Simulation summary

Calculations on titanium molybdenum vanadium telluride (TiMo₂VTe₈) [#6] with PBE+D3(BJ) yield a formation energy from the elements of -0.34 eV per atom.
With optB86b-vdW, we obtain for a (112̄0) slab of molybdenum phosphide (MoP) [#187] (8.1-Å-thick slab) a work function of 4.77 eV.
With LDA, we obtain for a neutral nitrogen vacancy in Zr₂CN [#129] (32-atom supercell, referenced to the pure elements) (remark: doubtful: it includes the strain energy of another functional's geometry) an energy of formation of 4.17 eV.
With PBE, we obtain for a (1 1 1) slab of intermetallic VPt₃ [#221] (9.1-Å-thick slab) a surface energy of 1.70 J/m².
Calculations on the (100) surface of β-Sn [I41/amd] (5.9 Å film) with PBE yield a mean nearest-neighbor separation of 2.965 Å, a slab thickness d between the centres of the outermost atoms of 2.694 Å and a shortest interatomic distance d_min of 2.965 Å.
With PBE0, we obtain for GeSiO4 [C2221] a calculated Eg of 7.10 eV.
Calculations on SrFeCO₂ [#123] with PBEsol yield a formation energy from the elements of -0.87 eV per atom.
Calculations on MoSSe [#8] with PBE+D3(BJ) yield a cell parameter a of 25.45 Å, a unit-cell parameter b of 3.212 Å and a c-axis length of 5.559 Å.
Calculations on a (101̄0) slab of ordered Ta₀.₅Nb₀.₅C [#164] (8.1-Å-thick slab) with SevenNet-0 (machine-learned potential) yield a surface energy of 2.09 J/m².
With HSE06@PBE, we obtain for MoW2O9 [P-3m1] a calculated Eg of 1.90 eV.
Calculations on an isolated sheet of GeBi₂Te₄ [#166] (1L nanosheet) with r2SCAN yield a calculated Eg of 1.25 eV. In the lab, bulk GeBi2Te4 (R-3m) shows a band gap of 0.2 eV (0 K).
With PBE, we obtain for nitrogen replacing oxygen (next to 1 W) in ordered W₀.₅Mo₀.₅O₃ [#99] (doped with 4.17% nitrogen) a cell parameter a of 5.338 Å, a c-axis length of 4.059 Å, a mean nearest-neighbor distance dNN of the dopant site of 1.805 Å and a relative variation of the volume per atom of 0.079 %.
With PET-OMat-S (machine-learned potential), we obtain for ordered W₀.₅Mo₀.₅Si₂ [#3] a formation energy from the elements of -0.36 eV per atom.
With PBEsol, we obtain for Fe3Ni2 [I4/mmm] a magnetic moment of 1.78 μ_B/atom. When Fe0.6Ni0.4 (alloy, Fm-3m) is measured, the saturation moment per atom is 1.82 μB.
Calculations on an isolated sheet of zirconium platinum selenide (Zr₃PtSe₈) with PBE yield an EA of 5.13 eV.
Calculations on a (112̄0) slab of Si₂CGe [#160] (5.0-Å-thick slab) with RPBE yield a work function of 4.63 eV.
With PBEsol, we obtain for scandium indium gallium oxide (ScInGa₂O₆) [#146] a transverse sound velocity vt of the polycrystalline aggregate of 3.532 km/s and a Debye temperature from elastic constants of 532.4 K.
With revPBE, we obtain for a (1 1 1) slab of palladium (Pd) (13.4-Å-thick slab) a work function of 4.98 eV. In experiments on it, the work function is 5.44 eV ((111) face).
Calculations on intermetallic LuZrPtAu₃ [#8] with r2SCAN (remark: doubtful: it includes the strain energy of another functional's geometry) yield a formation energy from the elements of -0.92 eV per atom.
Calculations on an isolated sheet of ordered Sn₀.₅Ge₀.₅Se₀.₅Te₀.₅ [#6] (N = 2 layers) with RPBE (remark: doubtful) yield an EA of 3.30 eV.
With PBEsol, we obtain for a neutral S vacancy (next to 1 Li) in Na6LiAgS4 [P-1] (24-atom cell) a calculated largest spacing between adjacent energy levels near the Fermi level of 1.307 eV and a calculated energy gap between occupied and unoccupied states of 0.445 eV.
Calculations on a neutral N vacancy in NaTaN2 [R-3m] (28-atom cell) with MS2 yield a calculated largest spacing between adjacent energy levels near the Fermi level of 1.437 eV and a calculated energy gap between occupied and unoccupied states of 0.000 eV.
Calculations on lithium scandium bismuth sulfide (Li₂ScBiS₄) [#12] with PBE yield a Debye temperature from elastic constants of 301.9 K and a harmonic average of the effective mass of holes over crystal directions of 0.701 mₑ.
With r2SCAN, we obtain for FeB-type YNi [Pnma] a mean atomic volume of 20.0 Å3/atom. Experimentally, YNi (Pnma) has a volume of 20.34 Å³/atom (diffraction).
Calculations on silicon replacing aluminum in thallium tetrafluoroaluminate (TlAlF₄) [#140] (1 of 4 replaced) with PBE yield an average distance from the impurity site to the 6 nearest atoms of 1.717 Å and a relative variation of the volume per atom of 9.784 %.
With HSE06@PBE, we obtain for a (112̄0) slab of thallium arsenic selenide (Tl₃AsSe₃) [#160] (9.7-Å-thick slab) an EA of 3.39 eV.
Calculations on niobium tin sulfide (NbSnS₄) [#10] with r²SCAN+D3(BJ)-ATM yield a near-Fermi-level density of states (DOS, window half-width ≈ 0.4 eV) of 0.344 states/eV per atom.
Calculations on the (0001) surface of beta-Si3N4 [P63/m] (4.4 Å film) with PBEsol yield an EA of 4.62 eV. In the lab, Si3N4 (amorphous) shows an electron affinity of 2 eV.
Calculations on the (10-10) surface of MnPdTe2 [P-3m1] (10.7 Å film) with PBEsol yield a mean nearest-neighbor separation of 2.740 Å, a slab thickness d between the centres of the outermost atoms of 9.518 Å and a shortest interatomic distance d_min of 2.718 Å.
With PBE0@PBE, we obtain for a (0 1 0) slab of alumotantite (aluminum tantalate) (16.9-Å-thick slab) a calculated direct gap Eg,dir of 5.970 eV.
Calculations on a (0 1 0) slab of intermetallic AuAg [#59] (8.1-Å-thick slab) with PBEsol yield a surface energy of 1.14 J/m².
Calculations on tantalum titanium silicide (TaTi₃Si₄) [#47] with LAK yield a near-Fermi-level density of states (DOS, window half-width ≈ 0.4 eV) of 0.519 states/eV per atom.